Relaxed structures from a DFT study of W on B's site in BN (F-43m)

They can include metastable forms and reference structures, such as a clean host or a free molecule. Learned potentials proposed many of the starting structures, and made any amorphous part.

A periodic cell (B63N64W, charge -2, net moment 1 μB), relaxed in HSE06 with forces of up to 0.54 eV/Å left:
128
Lattice="-7.2194 0 7.2194 0 7.2194 7.2194 -7.2194 7.2194 0" pbc="T T T"
B -3.613 1.805 1.808
B -1.806 3.616 1.808
B -7.25 5.425 1.841
B -9.047 7.205 1.843
B -5.442 7.25 1.813
N -2.714 2.713 2.713
N -4.519 4.519 2.711
N -6.327 6.326 2.729
N -8.13 8.13 2.726
B -5.421 1.807 3.616
B -3.618 3.617 3.618
B -5.424 5.427 3.616
B -1.813 5.422 3.608
B -7.225 7.226 3.615
B -9.026 9.025 3.617
B -7.217 10.812 3.595
N -4.519 2.712 4.519
N -6.322 4.518 4.516
N -2.716 4.518 4.518
N -8.127 6.319 4.517
N -4.52 6.322 4.516
N -9.927 8.125 4.515
N -6.32 8.126 4.517
N -8.127 9.924 4.514
B -12.549 7.211 5.349
B -7.224 12.54 5.327
B -7.257 1.85 5.429
B -5.423 3.616 5.429
B -7.224 5.416 5.417
B -3.621 5.427 5.429
B -9.027 7.221 5.416
B -5.416 7.224 5.417
B -10.829 9.027 5.426
B -7.222 9.027 5.416
B -9.032 10.824 5.424
B -1.802 7.242 5.464
N -6.329 2.733 6.326
N -8.128 4.518 6.318
N -4.52 4.517 6.321
N -9.923 6.316 6.316
N -6.322 6.321 6.321
N -2.743 6.328 6.328
N -11.717 8.121 6.318
N -8.124 8.123 6.319
N -4.519 8.127 6.319
N -9.929 9.924 6.318
N -6.316 9.924 6.316
N -8.125 11.708 6.312
B -9.051 1.848 7.205
B -5.447 1.807 7.249
B -7.226 3.615 7.229
B -12.562 5.354 7.215
B -9.028 5.415 7.223
B -5.416 5.416 7.226
B -1.797 5.458 7.238
B -10.829 7.223 7.226
B -7.222 7.222 7.224
B -3.616 7.224 7.226
B -9.03 9.029 7.224
B -5.415 9.027 7.222
B -10.833 10.829 7.233
B -7.224 10.831 7.222
N -8.13 2.728 8.131
N -9.927 4.516 8.126
N -6.32 4.518 8.126
N -11.716 6.319 8.12
N -8.124 6.32 8.124
N -4.519 6.32 8.127
N -9.925 8.124 8.124
N -6.32 8.123 8.124
N -2.719 8.128 8.127
N -11.714 9.946 8.122
N -8.124 9.925 8.123
N -4.516 9.926 8.126
N -9.954 11.707 8.122
N -6.319 11.724 8.119
N -13.453 8.281 8.285
N -8.28 13.423 8.315
B -10.829 5.425 9.027
B -7.222 5.414 9.03
B -9.029 7.222 9.031
B -5.415 7.22 9.029
B -10.834 9.028 9.028
B -7.223 9.028 9.03
B -12.631 10.827 9.026
B -9.033 10.83 9.026
B -5.422 10.831 9.027
B -10.83 12.627 9.024
B -14.427 9.051 9.053
N -8.128 4.514 9.925
N -9.93 6.318 9.926
N -6.316 6.316 9.924
N -11.714 8.124 9.945
N -8.124 8.123 9.926
N -4.516 8.126 9.927
N -13.538 9.95 9.949
N -9.929 9.926 9.925
N -6.319 9.928 9.929
N -11.729 11.727 9.921
N -8.125 11.706 9.952
N -9.952 13.537 9.95
B -10.834 7.232 10.83
B -7.225 7.218 10.834
B -12.632 9.026 10.829
B -9.034 9.026 10.83
B -10.827 10.824 10.826
B -7.231 10.832 10.83
B -12.622 12.62 10.812
B -9.028 12.631 10.831
B -10.815 14.435 10.818
N -8.123 6.311 11.71
N -9.955 8.123 11.704
N -6.319 8.119 11.728
N -11.729 9.921 11.727
N -8.126 9.956 11.701
N -13.536 11.67 11.67
N -9.923 11.728 11.727
N -11.673 13.535 11.674
B -10.829 9.024 12.629
B -12.621 10.809 12.623
B -9.029 10.831 12.631
B -10.81 12.62 12.625
N -13.232 13.22 13.224
N -8.295 8.333 13.414
N -9.956 9.955 13.537
N -11.672 11.672 13.537
W -14.306 14.241 14.216
B -10.817 10.816 14.435

A periodic cell (B63N64W, charge -1, net moment 2 μB), relaxed in HSE06 with forces of up to 0.22 eV/Å left:
128
Lattice="-7.2194 0 7.2194 0 7.2194 7.2194 -7.2194 7.2194 0" pbc="T T T"
B -3.611 1.805 1.814
B -5.412 3.607 1.814
B -7.234 5.405 1.832
B -9.026 7.201 1.829
N -2.703 2.709 2.716
N -4.508 4.513 2.717
N -6.315 6.321 2.72
N -8.115 8.121 2.721
B -5.41 1.808 3.631
B -7.222 3.627 3.604
B -3.606 3.611 3.622
B -9.022 5.416 3.614
B -5.415 5.422 3.617
B -1.802 5.416 3.632
B -10.812 7.215 3.606
B -7.215 7.221 3.615
B -9.015 9.021 3.618
N -4.508 2.709 4.527
N -6.314 4.52 4.517
N -2.703 4.514 4.527
N -8.119 6.319 4.518
N -4.513 6.32 4.517
N -9.919 8.123 4.518
N -6.313 8.124 4.518
N -8.117 9.924 4.518
B -7.26 1.902 5.375
B -9.036 3.631 5.415
B -5.414 3.621 5.427
B -10.808 5.403 5.415
B -7.218 5.419 5.42
B -3.614 5.42 5.428
B -12.545 7.173 5.385
B -9.019 7.22 5.42
B -5.413 7.223 5.421
B -1.894 7.268 5.374
B -10.818 9.023 5.428
B -7.214 9.025 5.42
B -9.017 10.823 5.428
B -5.397 10.814 5.415
B -7.168 12.55 5.386
N -6.323 2.732 6.326
N -8.123 4.521 6.321
N -4.512 4.518 6.324
N -9.917 6.316 6.322
N -6.315 6.321 6.324
N -2.723 6.329 6.326
N -11.708 8.114 6.327
N -8.116 8.122 6.324
N -4.514 8.128 6.321
N -9.919 9.925 6.324
N -6.309 9.922 6.322
N -8.108 11.712 6.327
B -9.075 1.863 7.213
B -10.827 3.614 7.222
B -7.222 3.621 7.233
B -9.022 5.417 7.23
B -5.412 5.418 7.23
B -10.819 7.216 7.233
B -7.216 7.222 7.229
B -3.613 7.227 7.233
B -9.02 9.025 7.23
B -5.41 9.027 7.23
B -10.826 10.831 7.232
B -7.21 10.823 7.233
B -12.62 9.035 7.26
B -9.028 12.624 7.261
N -8.122 2.724 8.125
N -9.921 4.517 8.133
N -6.315 4.521 8.132
N -11.714 6.314 8.127
N -8.117 6.32 8.131
N -4.514 6.321 8.131
N -9.918 8.122 8.131
N -6.314 8.123 8.131
N -2.716 8.128 8.126
N -8.117 9.923 8.132
N -4.51 9.927 8.132
N -11.704 9.953 8.124
N -9.948 11.709 8.124
N -6.309 11.719 8.127
N -13.403 8.25 8.28
N -8.242 13.404 8.281
B -9.019 3.617 9.034
B -10.821 5.418 9.034
B -7.217 5.418 9.037
B -12.62 7.24 9.05
B -9.02 7.22 9.037
B -5.412 7.223 9.037
B -14.416 9.033 9.049
B -10.824 9.03 9.03
B -7.214 9.025 9.037
B -12.628 10.833 9.03
B -9.024 10.83 9.03
B -10.828 12.633 9.03
N -8.119 4.519 9.939
N -9.919 6.318 9.939
N -6.314 6.32 9.939
N -11.71 8.124 9.947
N -8.118 8.124 9.938
N -4.513 8.125 9.939
N -13.533 9.948 9.947
N -9.926 9.931 9.924
N -6.312 9.925 9.938
N -11.726 11.731 9.925
N -8.118 11.714 9.947
N -9.942 13.539 9.947
B -10.841 7.229 10.823
B -12.63 9.027 10.833
B -9.033 9.039 10.818
B -14.428 10.818 10.826
B -10.827 10.832 10.829
B -12.62 12.625 10.82
B -7.216 7.222 10.853
N -9.976 8.133 11.686
N -11.731 9.927 11.727
N -8.126 9.982 11.685
N -13.525 11.686 11.691
N -9.921 11.736 11.727
N -11.68 13.53 11.691
N -8.111 6.328 11.764
N -6.322 8.116 11.763
B -10.845 9.042 12.634
N -8.387 8.397 13.313
N -13.279 13.281 13.337
N -9.975 9.98 13.542
N -11.681 11.687 13.541
W -7.236 7.24 14.186
B -12.577 12.582 14.432

A periodic cell (B63N64W, net moment 3 μB), relaxed in HSE06 with forces of up to 0.11 eV/Å left:
128
Lattice="-7.2194 0 7.2194 0 7.2194 7.2194 -7.2194 7.2194 0" pbc="T T T"
B -1.807 3.617 1.81
B -3.603 5.413 1.81
N -2.708 2.707 2.709
N -4.512 4.511 2.709
N -6.32 6.319 2.711
N -8.12 8.118 2.711
B -5.414 1.804 3.614
B -3.61 3.609 3.612
B -9.028 5.41 3.619
B -5.415 5.414 3.614
B -1.806 5.413 3.614
B -7.22 7.218 3.614
B -3.616 7.223 3.607
B -9.025 9.023 3.614
B -5.412 9.027 3.619
B -7.216 10.822 3.607
N -4.513 2.706 4.514
N -6.317 4.513 4.512
N -2.707 4.511 4.514
N -8.123 6.315 4.513
N -4.514 6.316 4.512
N -9.926 8.121 4.512
N -6.317 8.122 4.513
N -8.123 9.924 4.512
B -9.036 3.623 5.412
B -5.415 3.614 5.414
B -10.816 5.402 5.413
B -7.22 5.415 5.416
B -3.614 5.414 5.414
B -9.024 7.218 5.416
B -5.416 7.219 5.416
B -10.826 9.022 5.414
B -7.22 9.022 5.416
B -3.624 9.035 5.413
B -9.024 10.823 5.414
B -5.404 10.814 5.412
N -6.324 2.713 6.318
N -8.124 4.515 6.315
N -4.513 4.513 6.315
N -9.924 6.314 6.315
N -6.318 6.317 6.317
N -2.712 6.323 6.319
N -11.728 8.113 6.319
N -8.122 8.12 6.317
N -4.516 8.123 6.315
N -9.926 9.924 6.315
N -6.315 9.922 6.315
N -8.116 11.724 6.318
B -7.225 3.618 7.224
B -9.025 5.414 7.223
B -5.416 5.415 7.22
B -10.823 7.214 7.224
B -7.22 7.218 7.221
B -3.617 7.223 7.224
B -9.024 9.021 7.22
B -5.415 9.023 7.223
B -12.584 9.076 7.246
B -10.83 10.828 7.222
B -7.215 10.819 7.224
B -3.61 10.828 7.219
B -9.075 12.58 7.246
N -8.124 2.722 8.122
N -9.926 4.513 8.126
N -6.317 4.515 8.123
N -11.719 6.314 8.122
N -8.122 6.317 8.122
N -4.516 6.316 8.123
N -9.924 8.121 8.123
N -6.318 8.12 8.122
N -2.721 8.122 8.122
N -8.123 9.922 8.123
N -4.514 9.924 8.126
N -11.701 9.957 8.123
N -9.958 11.7 8.123
N -6.315 11.715 8.122
N -13.367 8.297 8.283
N -8.291 13.359 8.283
B -5.412 3.619 9.03
B -7.222 5.415 9.027
B -3.62 5.41 9.03
B -9.024 7.217 9.027
B -5.416 7.22 9.027
B -10.819 9.027 9.03
B -7.218 9.022 9.027
B -3.617 9.024 9.029
B -9.028 10.818 9.03
B -5.414 10.82 9.029
B -12.594 7.237 9.06
B -14.422 9.066 9.06
B -7.237 12.59 9.06
B -9.064 14.419 9.06
N -8.123 4.515 9.93
N -9.924 6.315 9.93
N -6.317 6.316 9.927
N -8.123 8.121 9.927
N -4.516 8.121 9.93
N -9.928 9.927 9.923
N -6.316 9.922 9.93
N -11.731 11.729 9.923
N -11.706 8.123 9.951
N -13.536 9.952 9.952
N -8.123 11.704 9.952
N -9.953 13.534 9.951
B -7.22 7.218 10.83
B -9.033 9.032 10.815
B -10.829 10.828 10.829
B -7.224 10.834 10.826
B -12.627 12.624 10.815
B -10.824 14.434 10.826
N -8.117 6.321 11.738
N -9.965 8.128 11.693
N -6.323 8.115 11.738
N -11.732 9.925 11.727
N -8.129 9.965 11.692
N -13.53 11.691 11.692
N -9.927 11.731 11.727
N -11.694 13.528 11.693
B -9.089 7.258 12.581
B -7.258 9.09 12.581
B -14.401 12.566 12.581
B -12.57 14.398 12.581
N -8.339 8.345 13.347
N -13.321 13.311 13.348
N -9.967 9.966 13.537
N -11.692 11.69 13.537
W -7.222 7.218 14.369
B -9.076 9.078 14.427
B -12.583 12.579 14.427

A periodic cell (B63N64W, net moment 1 μB), relaxed in HSE06 with forces of up to 0.17 eV/Å left:
128
Lattice="-7.2194 0 7.2194 0 7.2194 7.2194 -7.2194 7.2194 0" pbc="T T T"
B -3.61 3.609 0.002
B -3.612 1.804 1.809
B -5.415 3.607 1.809
B -1.806 3.61 1.81
B -3.609 5.413 1.809
N -2.708 2.706 2.709
N -4.513 4.511 2.709
N -6.321 6.319 2.714
N -8.119 8.118 2.714
B -5.413 1.806 3.615
B -7.222 3.616 3.605
B -3.61 3.609 3.615
B -9.028 5.411 3.618
B -5.416 5.415 3.615
B -1.807 5.412 3.615
B -10.822 7.216 3.605
B -7.22 7.218 3.612
B -3.617 7.221 3.605
B -9.023 9.021 3.615
B -5.412 9.026 3.618
B -7.218 10.821 3.605
N -4.513 2.706 4.516
N -6.317 4.514 4.513
N -2.708 4.511 4.516
N -8.123 6.316 4.513
N -4.515 6.316 4.513
N -9.925 8.121 4.513
N -6.317 8.121 4.513
N -8.123 9.923 4.513
B -9.032 3.626 5.409
B -5.414 3.614 5.419
B -10.811 5.406 5.409
B -7.22 5.415 5.416
B -3.615 5.413 5.419
B -9.023 7.218 5.416
B -5.417 7.218 5.416
B -10.825 9.024 5.419
B -7.22 9.021 5.416
B -3.628 9.031 5.409
B -9.026 10.823 5.419
B -5.408 10.81 5.409
N -6.323 2.717 6.322
N -8.124 4.515 6.316
N -4.515 4.514 6.317
N -9.923 6.314 6.316
N -6.319 6.317 6.318
N -2.718 6.322 6.322
N -11.722 8.115 6.322
N -8.121 8.12 6.318
N -4.517 8.123 6.317
N -9.925 9.923 6.317
N -6.316 9.922 6.316
N -8.117 11.72 6.322
B -7.222 3.612 7.224
B -9.024 5.413 7.224
B -5.416 5.415 7.222
B -10.825 7.216 7.224
B -7.22 7.218 7.222
B -3.615 7.221 7.224
B -9.023 9.022 7.222
B -5.415 9.023 7.224
B -10.83 10.828 7.224
B -7.218 10.824 7.224
B -12.599 9.059 7.257
B -9.06 12.597 7.257
N -8.122 2.707 8.119
N -9.926 4.512 8.126
N -6.318 4.514 8.123
N -11.73 6.316 8.119
N -8.122 6.316 8.123
N -4.516 6.316 8.123
N -9.924 8.12 8.123
N -6.318 8.121 8.123
N -2.71 8.121 8.119
N -8.121 9.923 8.123
N -4.513 9.925 8.126
N -11.702 9.955 8.122
N -9.957 11.701 8.122
N -6.317 11.73 8.118
N -13.383 8.27 8.286
N -8.276 13.385 8.287
B -5.41 3.617 9.027
B -7.221 5.414 9.028
B -3.619 5.409 9.028
B -9.024 7.217 9.028
B -5.415 7.22 9.028
B -10.821 9.028 9.028
B -7.218 9.023 9.028
B -9.03 10.819 9.027
B -12.605 7.246 9.072
B -14.412 9.052 9.071
B -7.247 12.604 9.071
B -9.055 14.41 9.072
N -8.125 4.512 9.929
N -9.926 6.314 9.928
N -6.317 6.315 9.928
N -8.123 8.121 9.928
N -4.514 8.123 9.928
N -9.928 9.927 9.923
N -6.315 9.925 9.929
N -13.535 9.951 9.949
N -11.731 11.729 9.923
N -8.124 11.705 9.949
N -11.705 8.123 9.951
N -9.954 13.533 9.951
B -7.22 7.218 10.836
B -9.033 9.032 10.815
B -10.83 10.828 10.826
B -12.626 12.624 10.815
N -8.117 6.322 11.742
N -9.969 8.127 11.691
N -6.323 8.115 11.742
N -11.733 9.925 11.727
N -8.128 9.967 11.692
N -13.531 11.69 11.692
N -9.927 11.731 11.727
N -11.69 13.529 11.691
B -9.098 7.252 12.583
B -7.253 9.096 12.585
B -14.406 12.561 12.585
B -12.561 14.404 12.583
N -8.339 8.336 13.341
N -13.319 13.32 13.341
N -9.968 9.966 13.532
N -11.691 11.69 13.532
W -7.22 7.219 14.295
B -9.093 9.091 14.413
B -12.566 12.565 14.413

A periodic cell (B63N64W, charge +3), relaxed in DD-RSH-CAM with forces of up to 0.23 eV/Å left:
128
Lattice="-7.2194 0 7.2194 0 7.2194 7.2194 -7.2194 7.2194 0" pbc="T T T"
B -1.887 1.885 0.034
B -3.61 3.609 0.012
B -5.333 5.332 0.034
W -7.22 7.218 0.035
B -3.627 1.817 1.819
B -5.402 3.592 1.819
B -1.819 3.625 1.819
B -3.593 5.4 1.819
B -1.893 0.025 1.888
B -0.026 1.891 1.889
B -7.194 5.326 1.889
B -5.327 7.192 1.888
N -2.71 2.709 2.707
N -4.51 4.508 2.708
N -6.316 6.314 2.709
N -8.124 8.122 2.709
B -3.612 0.009 3.611
B -5.402 1.817 3.592
B -1.819 1.818 3.625
B -7.21 3.607 3.611
B -3.61 3.609 3.611
B -0.01 3.61 3.611
B -9.026 5.412 3.629
B -5.401 5.4 3.625
B -1.819 5.4 3.592
B -7.22 7.218 3.632
B -3.609 7.209 3.611
B -5.413 9.025 3.63
N -4.51 2.709 4.506
N -6.314 4.512 4.509
N -2.711 4.508 4.506
N -8.122 6.317 4.512
N -4.514 6.313 4.509
N -9.926 8.124 4.509
N -6.318 8.12 4.512
N -8.125 9.925 4.509
B -5.337 0.033 5.332
B -7.186 1.882 5.331
B -0.034 5.335 5.332
B -1.884 7.184 5.332
B -3.594 1.818 5.401
B -9.024 3.625 5.415
B -5.401 3.625 5.401
B -1.819 3.592 5.401
B -10.813 5.415 5.415
B -7.216 5.418 5.418
B -3.627 5.4 5.401
B -9.02 7.223 5.418
B -5.42 7.214 5.418
B -7.224 9.019 5.418
B -3.627 9.022 5.414
B -5.416 10.812 5.415
N -6.312 2.715 6.31
N -8.121 4.513 6.315
N -4.514 4.512 6.311
N -9.925 6.317 6.315
N -6.318 6.316 6.314
N -2.718 6.31 6.309
N -11.722 8.126 6.309
N -8.122 8.121 6.314
N -4.515 8.12 6.315
N -9.926 9.925 6.311
N -6.319 9.924 6.315
N -8.128 11.722 6.31
B -5.33 1.888 7.19
B -7.218 3.632 7.217
B -3.61 3.609 7.21
B -1.891 5.329 7.19
B -9.02 5.418 7.222
B -5.419 5.418 7.215
B -10.806 7.22 7.217
B -7.22 7.219 7.219
B -3.633 7.217 7.217
B -9.021 9.019 7.215
B -5.42 9.018 7.222
B -7.222 10.805 7.217
N -8.125 2.713 8.123
N -9.927 4.511 8.122
N -6.318 4.513 8.119
N -11.724 6.313 8.124
N -8.122 6.316 8.119
N -4.515 6.316 8.119
N -9.925 8.121 8.119
N -6.318 8.121 8.119
N -2.716 8.124 8.124
N -11.708 9.95 8.121
N -8.122 9.924 8.119
N -4.513 9.925 8.123
N -9.952 11.706 8.121
N -6.315 11.723 8.123
N -13.381 8.273 8.254
N -8.277 13.383 8.253
B -5.413 3.629 9.025
B -7.223 5.418 9.019
B -3.63 5.412 9.025
B -9.02 7.215 9.019
B -5.419 7.222 9.019
B -10.809 9.025 9.025
B -7.216 9.019 9.019
B -9.027 10.808 9.025
N -8.126 4.511 9.923
N -9.927 6.313 9.923
N -6.318 6.317 9.922
N -11.709 8.122 9.948
N -8.122 8.12 9.921
N -4.513 8.124 9.923
N -13.536 9.949 9.947
N -9.926 9.924 9.926
N -6.314 9.926 9.923
N -11.734 11.732 9.926
N -8.123 11.707 9.947
N -9.951 13.534 9.948
B -5.415 5.414 10.813
B -7.22 7.218 10.805
B -9.024 9.023 10.812
B -10.83 10.828 10.83
N -8.129 6.309 11.716
N -9.945 8.12 11.711
N -6.311 8.127 11.716
N -11.732 9.926 11.733
N -8.121 9.943 11.711
N -13.538 11.713 11.711
N -9.927 11.731 11.733
N -11.714 13.536 11.711
N -8.239 8.234 13.396
N -13.421 13.423 13.397
N -9.943 9.942 13.535
N -11.716 11.715 13.535

A periodic cell (B63N64W, charge +2, net moment 1 μB), relaxed in DD-RSH-CAM:
128
Lattice="-7.2194 0 7.2194 0 7.2194 7.2194 -7.2194 7.2194 0" pbc="T T T"
B -1.868 1.864 0.009
B -3.61 3.609 0.006
B -5.352 5.353 0.009
W -7.22 7.218 0.028
B -3.62 1.813 1.812
B -5.407 3.601 1.812
B -1.813 3.617 1.813
B -3.6 5.405 1.813
B -7.22 5.343 1.883
B -9.1 7.218 1.884
B -5.34 7.218 1.884
B -7.219 9.094 1.883
N -2.709 2.707 2.706
N -4.512 4.51 2.706
N -6.316 6.315 2.716
N -8.124 8.122 2.716
B -3.612 0.004 3.611
B -5.406 1.814 3.593
B -1.815 1.813 3.624
B -7.215 3.607 3.611
B -3.61 3.609 3.61
B -0.005 3.61 3.611
B -9.029 5.41 3.631
B -5.406 5.404 3.624
B -1.814 5.404 3.593
B -7.22 7.218 3.63
B -3.609 7.213 3.611
B -5.41 9.027 3.631
N -4.511 2.708 4.508
N -6.315 4.509 4.513
N -2.709 4.51 4.508
N -8.123 6.315 4.515
N -4.512 6.312 4.512
N -9.928 8.124 4.512
N -6.317 8.121 4.515
N -8.125 9.927 4.513
B -3.6 1.813 5.407
B -9.024 3.621 5.412
B -5.406 3.617 5.407
B -1.814 3.601 5.407
B -10.816 5.414 5.411
B -7.216 5.415 5.419
B -3.62 5.404 5.407
B -9.023 7.222 5.419
B -5.417 7.215 5.419
B -7.223 9.022 5.419
B -3.624 9.023 5.411
B -5.415 10.815 5.412
N -6.319 2.705 6.315
N -8.122 4.51 6.315
N -4.513 4.51 6.313
N -9.927 6.316 6.315
N -6.317 6.315 6.316
N -2.711 6.315 6.313
N -11.729 8.121 6.313
N -8.123 8.122 6.316
N -4.513 8.121 6.315
N -9.927 9.927 6.313
N -6.318 9.927 6.315
N -8.121 11.732 6.315
B -5.349 1.868 7.214
B -7.218 3.62 7.218
B -3.61 3.609 7.216
B -1.872 5.35 7.214
B -9.022 5.416 7.221
B -5.417 5.415 7.217
B -10.816 7.22 7.218
B -7.22 7.218 7.219
B -3.624 7.217 7.218
B -9.023 9.022 7.217
B -5.418 9.021 7.221
B -7.222 10.817 7.218
N -8.118 2.704 8.119
N -9.927 4.51 8.121
N -6.317 4.51 8.119
N -11.73 6.318 8.121
N -8.123 6.315 8.118
N -4.513 6.315 8.119
N -9.927 8.121 8.119
N -6.317 8.122 8.118
N -2.71 8.119 8.121
N -11.709 9.948 8.123
N -8.123 9.927 8.119
N -4.513 9.927 8.12
N -9.95 11.708 8.123
N -6.321 11.733 8.119
N -13.376 8.269 8.297
N -8.284 13.387 8.297
B -5.413 3.624 9.029
B -7.223 5.415 9.019
B -3.627 5.411 9.029
B -9.023 7.215 9.019
B -5.417 7.221 9.019
B -10.813 9.025 9.029
B -7.217 9.022 9.019
B -9.027 10.813 9.029
N -8.125 4.508 9.92
N -9.929 6.312 9.921
N -6.317 6.315 9.918
N -8.123 8.121 9.918
N -4.511 8.125 9.921
N -9.927 9.926 9.924
N -6.315 9.928 9.92
N -11.733 11.73 9.924
N -11.702 8.122 9.957
N -13.535 9.952 9.955
N -8.124 11.704 9.955
N -9.957 13.534 9.957
B -5.412 5.411 10.811
B -7.22 7.218 10.806
B -9.028 9.025 10.811
B -10.829 10.828 10.83
N -8.128 6.31 11.71
N -9.952 8.12 11.702
N -6.312 8.127 11.71
N -11.731 9.927 11.734
N -8.122 9.948 11.703
N -13.537 11.708 11.703
N -9.928 11.729 11.734
N -11.708 13.536 11.702
B -7.227 5.35 12.556
B -9.091 7.21 12.555
B -5.348 7.226 12.555
B -7.213 9.087 12.556
N -8.253 8.241 13.354
N -13.406 13.415 13.354
N -9.944 9.941 13.533
N -11.715 11.715 13.533

A periodic cell (B63N64W, charge +1, net moment 2 μB), relaxed in DD-RSH-CAM:
128
Lattice="-7.2194 0 7.2194 0 7.2194 7.2194 -7.2194 7.2194 0" pbc="T T T"
W -7.22 7.218 0.017
B -3.616 1.808 1.809
B -5.411 3.603 1.809
B -1.81 3.615 1.809
B -3.604 5.409 1.809
N -2.708 2.707 2.705
N -4.512 4.511 2.705
N -6.32 6.319 2.706
N -8.119 8.118 2.706
B -5.411 1.808 3.604
B -1.81 1.808 3.615
B -3.61 3.609 3.61
B 0 3.61 3.611
B -9.03 5.408 3.626
B -5.41 5.409 3.615
B -1.81 5.41 3.603
B -7.22 7.218 3.618
B -3.609 7.219 3.611
B -5.41 9.028 3.626
N -4.512 2.707 4.509
N -6.316 4.511 4.511
N -2.708 4.51 4.509
N -8.123 6.316 4.512
N -4.513 6.314 4.51
N -9.927 8.122 4.51
N -6.317 8.121 4.512
N -8.124 9.925 4.51
B -3.604 1.809 5.41
B -9.029 3.623 5.41
B -5.41 3.615 5.41
B -1.81 3.603 5.41
B -10.815 5.409 5.41
B -7.218 5.415 5.416
B -3.616 5.409 5.41
B -9.023 7.221 5.416
B -5.417 7.216 5.416
B -7.222 9.021 5.416
B -3.625 9.028 5.41
B -5.411 10.814 5.41
N -6.32 2.709 6.317
N -8.123 4.513 6.314
N -4.513 4.512 6.313
N -9.925 6.316 6.314
N -6.318 6.316 6.315
N -2.711 6.318 6.316
N -11.729 8.119 6.317
N -8.122 8.12 6.315
N -4.515 8.121 6.314
N -9.926 9.925 6.313
N -6.317 9.923 6.314
N -8.12 11.728 6.317
B -7.219 3.618 7.219
B -3.61 3.609 7.219
B -9.023 5.415 7.221
B -5.417 5.415 7.217
B -10.82 7.219 7.219
B -7.22 7.218 7.219
B -3.619 7.218 7.219
B -9.023 9.021 7.217
B -5.417 9.021 7.221
B -12.572 9.085 7.236
B -7.221 10.819 7.219
B -3.61 10.828 7.219
B -9.087 12.571 7.235
N -8.12 2.709 8.117
N -9.927 4.511 8.121
N -6.317 4.513 8.12
N -11.729 6.318 8.117
N -8.122 6.316 8.119
N -4.515 6.315 8.12
N -9.925 8.121 8.12
N -6.318 8.121 8.119
N -2.711 8.118 8.117
N -8.123 9.923 8.12
N -4.513 9.925 8.121
N -11.701 9.957 8.124
N -9.958 11.699 8.124
N -6.32 11.728 8.117
N -13.359 8.299 8.295
N -8.301 13.357 8.294
B -5.41 3.625 9.03
B -7.222 5.415 9.022
B -3.626 5.409 9.03
B -9.023 7.216 9.022
B -5.417 7.22 9.022
B -10.813 9.028 9.03
B -7.218 9.021 9.023
B -9.03 10.812 9.03
B -12.57 7.237 9.086
B -14.42 9.088 9.087
B -7.239 12.568 9.086
B -9.089 14.419 9.086
N -8.124 4.512 9.924
N -9.927 6.314 9.924
N -6.317 6.315 9.922
N -8.123 8.121 9.922
N -4.513 8.123 9.924
N -9.927 9.926 9.926
N -6.316 9.925 9.924
N -11.732 11.731 9.926
N -11.7 8.124 9.956
N -13.534 9.958 9.957
N -8.126 11.699 9.956
N -9.959 13.532 9.956
B -5.41 5.409 10.815
B -7.22 7.218 10.819
B -3.611 7.218 10.83
B -9.029 9.028 10.815
B -10.83 10.828 10.83
B -7.22 10.827 10.83
N -8.121 6.318 11.725
N -9.956 8.124 11.701
N -6.319 8.119 11.725
N -11.732 9.926 11.73
N -8.125 9.955 11.7
N -13.534 11.702 11.701
N -9.927 11.73 11.731
N -11.703 13.532 11.701
B -9.083 7.237 12.574
B -7.239 9.082 12.573
B -14.421 12.574 12.573
B -12.576 14.42 12.574
N -8.289 8.288 13.364
N -13.37 13.368 13.364
N -9.956 9.955 13.532
N -11.703 11.701 13.532
B -9.086 9.084 14.417
B -12.574 12.572 14.417
